compound & space group & system & method & result & measured \\
\hline
C$_{14}$H$_6$Mn$_2$O$_6$ & P-1, triclinic & at 3 GPa & HSE06+D3 & a-axis length 6.331 Å; length of lattice vector b 6.451 Å; c lattice constant 7.960 Å; ρ 2.186 g/cm3; average distance from each atom to its closest neighbor 1.181 Å; smallest first-neighbour distance of hydrogen 1.072 Å & C14H6Mn2O6 (P-1): a = 6.764, b = 6.99, c = 8.232 Å (single crystal, 150 K, single-crystal X-ray diffraction, on the paper's own axes) \\
zincblende SiGe & - & -1% uniaxial strain along [001] & DFT-r2SCAN & m$_h$* (harmonic average over directions) 0.172 m0; elastic strain energy 0.856 meV atom⁻¹; uniaxial tensile stress (negative in compression) -1.212 GPa & - \\
CrW$_2$Se$_4$Te$_2$ & P3m1, trigonal & - & evGW@r²SCAN & theoretical lowest direct bandgap 0.751 eV & - \\
SnCoFe$_2$ & F-43m, cubic & - & PET-OMat-S (machine-learned potential) & incompressibility 143 GPa & - \\